Simulation summary

| formula | space group | system | experimental value | functional | result |
|---|---|---|---|---|---|
| Al1 B1 N2 | R3m, rhombohedral | (0001) plane strained biaxially by +3% | - | DFT (PBEsol) | cell parameter a 2.932 angstrom; c 13.89 angstrom; calculated density 3.170 g/cm3; nearest-neighbor distance averaged over all atoms 1.660 angstrom; shortest B nearest-neighbour distance 1.516 angstrom; maximum distance from B to its first-shell neighbors 1.516 angstrom |
| bromine monochloride (BrCl) | Cmcm, orthorhombic | (100) plane strained biaxially by +1% | - | HSE06+D3 | cell parameter a 6.923 angstrom; cell parameter along the b axis 4.973 angstrom; c 7.719 angstrom; calculated density 2.883 g/cm3; nearest-neighbor distance averaged over all atoms 2.374 angstrom; shortest Cl nearest-neighbour distance 2.374 angstrom |
| Ag1 O1 Se1 Y1 | R-3m, rhombohedral | - | - | hybrid DFT (HSE06) | cell parameter a 3.990 angstrom; c 32.45 angstrom; calculated density 6.497 g/cm3; nearest-neighbor distance averaged over all atoms 2.425 angstrom |
| Cs2GeP2 | Ibam | - | - | hybrid DFT (HSE06) | cell parameter a 7.582 angstrom; cell parameter along the b axis 14.34 angstrom; c 6.402 angstrom; calculated density 3.820 g/cm3; nearest-neighbor distance averaged over all atoms 2.841 angstrom; shortest Ge nearest-neighbour distance 2.362 angstrom |
| Y3Ni2CuAl3 | P-62m | - | - | DFT (r2SCAN) | cell parameter a 7.026 angstrom; c 3.855 angstrom; calculated density 5.326 g/cm3; nearest-neighbor distance averaged over all atoms 2.695 angstrom |
| LiZnAs | Cmc21 | - | LiZnAs (zincblende, F-43m): density = 4.58 g/cm³ | hybrid DFT (HSE06) | cell parameter a 4.158 angstrom; cell parameter along the b axis 7.198 angstrom; c 6.748 angstrom; calculated density 4.843 g/cm3; nearest-neighbor distance averaged over all atoms 2.569 angstrom; mean separation ⟨d⟩ between arsenic and its 7 closest neighbors 2.589 angstrom |
| SnGe3O8 | Cmmm | - | - | DFT (r2SCAN) | cell parameter a 6.319 angstrom; cell parameter along the b axis 6.412 angstrom; c 5.936 angstrom; calculated density 6.416 g/cm3; nearest-neighbor distance averaged over all atoms 1.905 angstrom |
| C3 Mo4 Si1 | Pmm2, orthorhombic | - | - | DFT (r2SCAN) | cell parameter a 2.976 angstrom; cell parameter along the b axis 5.947 angstrom; c 5.212 angstrom; calculated density 8.063 g/cm3; nearest-neighbor distance averaged over all atoms 2.233 angstrom |
| Au1 La1 O2 S1 | P2_1, monoclinic | (001) plane strained biaxially by -2.4% | - | hybrid DFT (HSE06) | cell parameter a 3.949 angstrom; cell parameter along the b axis 6.680 angstrom; c 7.652 angstrom; calculated density 6.711 g/cm3; nearest-neighbor distance averaged over all atoms 2.125 angstrom; shortest S nearest-neighbour distance 2.315 angstrom |
| Ge1 Si2 | I4_1/amd, tetragonal | under an applied pressure of 1.5 GPa | - | DFT (r2SCAN) | cell parameter a 3.876 angstrom; c 16.42 angstrom; calculated density 3.470 g/cm3; nearest-neighbor distance averaged over all atoms 2.360 angstrom; shortest Ge nearest-neighbour distance 2.384 angstrom; maximum distance from Ge to its first-shell neighbors 2.384 angstrom |
| phosphorus (P) | R-3m, rhombohedral | under an applied pressure of 6 GPa | P (cubic P4, I-43m) at ambient pressure: density = 1820 kg/m³ (298 K) | HSE06+D3 | cell parameter a 7.265 angstrom; c 9.862 angstrom; calculated density 2.738 g/cm3; nearest-neighbor distance averaged over all atoms 2.174 angstrom; shortest P nearest-neighbour distance 2.174 angstrom; maximum distance from P to its first-shell neighbors 2.176 angstrom |
| sodium lanthanum tin oxide (NaLaSn2O6) | R3, rhombohedral | - | - | DFT (PBEsol) | cell parameter a 5.681 angstrom; c 13.77 angstrom; calculated density 6.411 g/cm3; nearest-neighbor distance averaged over all atoms 2.114 angstrom; mean separation ⟨d⟩ between tin and its 6 closest neighbors 2.060 angstrom |
| copper germanide (Cu3Ge) | Pm-3m, cubic | - | - | DFT (r2SCAN) | cell parameter a 3.673 angstrom; calculated density 8.819 g/cm3; nearest-neighbor distance averaged over all atoms 2.598 angstrom |
| scandium cobalt boride (ScCo3B2) | P6/mmm, hexagonal | - | a = 4.864, c = 2.997 Å (diffraction) | DFT (r2SCAN) | cell parameter a 4.881 angstrom; c 2.915 angstrom; calculated density 6.721 g/cm3; nearest-neighbor distance averaged over all atoms 2.159 angstrom |
| LaAlGe | P-6m2 | - | - | DFT (PBEsol) | cell parameter a 4.286 angstrom; c 4.301 angstrom; calculated density 5.787 g/cm3; nearest-neighbor distance averaged over all atoms 2.743 angstrom |
| intermetallic CaAg3Ga2 | Cmmm, orthorhombic | (001) plane strained biaxially by -2% | - | DFT (r2SCAN) | cell parameter a 5.195 angstrom; cell parameter along the b axis 9.555 angstrom; c 4.575 angstrom; calculated density 7.357 g/cm3; nearest-neighbor distance averaged over all atoms 2.743 angstrom; shortest Ag nearest-neighbour distance 2.719 angstrom |
| ScGaN2 | P3m1 | -1.5% uniaxial strain along [1-100] | - | DFT (r2SCAN) | cell parameter a 3.339 angstrom; c 5.296 angstrom; calculated density 4.590 g/cm3; nearest-neighbor distance averaged over all atoms 1.984 angstrom; shortest Ga nearest-neighbour distance 1.946 angstrom; maximum distance from Ga to its first-shell neighbors 2.020 angstrom |
| Mn5Si | Cmmm | at 8 GPa | - | DFT (PBEsol) | cell parameter a 3.849 angstrom; cell parameter along the b axis 8.322 angstrom; c 3.855 angstrom; calculated density 8.144 g/cm3; nearest-neighbor distance averaged over all atoms 2.368 angstrom; shortest Mn nearest-neighbour distance 2.362 angstrom |
| At3 Br1 Hf4 N4 | Fmm2, orthorhombic | - | - | r2SCAN+D3(BJ) | cell parameter a 7.403 angstrom; cell parameter along the b axis 8.192 angstrom; c 19.18 angstrom; calculated density 8.450 g/cm3; nearest-neighbor distance averaged over all atoms 2.404 angstrom |
| bct silicon | I4/mmm, tetragonal | under an applied pressure of 4 GPa | Si (Fd-3m) at ambient pressure: density = 2.35 g/cm³ (298 K) | hybrid DFT (HSE06) | cell parameter a 6.546 angstrom; c 3.794 angstrom; calculated density 2.295 g/cm3; nearest-neighbor distance averaged over all atoms 2.308 angstrom; shortest Si nearest-neighbour distance 2.308 angstrom; maximum distance from Si to its first-shell neighbors 2.344 angstrom |
| rubidium lithium telluride (RbLiTe) | P4/nmm, tetragonal | - | - | hybrid DFT (HSE06) | cell parameter a 4.946 angstrom; c 7.956 angstrom; calculated density 3.755 g/cm3; nearest-neighbor distance averaged over all atoms 3.132 angstrom; mean separation ⟨d⟩ between tellurium and its 4 closest neighbors 2.883 angstrom |
| barium gold phosphide (Ba2AuP) | R-3m, rhombohedral | - | - | DFT (r2SCAN) | cell parameter a 4.705 angstrom; c 22.98 angstrom; calculated density 5.682 g/cm3; nearest-neighbor distance averaged over all atoms 3.262 angstrom |
| indium palladium fluoride (InPdF3) | Pm-3m, cubic | - | - | DFT (r2SCAN) | cell parameter a 4.272 angstrom; calculated density 5.926 g/cm3; nearest-neighbor distance averaged over all atoms 2.313 angstrom; mean separation ⟨d⟩ between indium and its 12 closest neighbors 3.021 angstrom |
| InGaAl2P2Sb2 | P2 | -1.2% biaxial strain in the (001) plane | - | hybrid DFT (HSE06) | cell parameter a 5.818 angstrom; cell parameter along the b axis 5.864 angstrom; c 5.977 angstrom; calculated density 4.430 g/cm3; nearest-neighbor distance averaged over all atoms 2.486 angstrom; shortest In nearest-neighbour distance 2.570 angstrom |